Q: What does a study of an altermagnet's splitting in HSE06 (with r²SCAN+U's k-mesh correction) give for CrCaF5 in No. 15?
A: The HSE06-calculated average altermagnetic (AM) splitting of opposite-spin bands is 0.015 eV.

Q: What does r²SCAN+U give for Fe2GeO5 in No. 2?
A: The formation enthalpy is -1.7 eV per atom.

Task: estimate the r²SCAN+rVV10 result for ReInTl2O6 in No. 225.
Answer: formation enthalpy -1.5 eV per atom

Q: What does r²SCAN+U give for Ni3NaO4 in No. 71?
A: The calculated energy band gap is 0.0 eV.

Q: What does DFT-PBE give for ReK2Br2Cl4 in No. 87?
A: The PBE magnetic polarization μ_0M is 0.00 T.

Task: estimate the DFT-r2SCAN result for BeMoO4 in I-4.
Answer: cell volume per atom 19 Å³/atom

Q: What does DFT-HSE06 give for Cd2CaP2 in No. 164?
A: The calculated energy band gap is 1.6 eV.
In experiments on it, the band gap is 1.58 eV (powder, photoluminescence).

Task: estimate the r²SCAN+rVV10 result for H5BNCl in No. 36.
Answer: ρ 1.39 g cm⁻³, decomposition energy ΔEd (compound minus competing phases) 25 meV atom⁻¹ and cohesive energy of the solid 3.56 eV per atom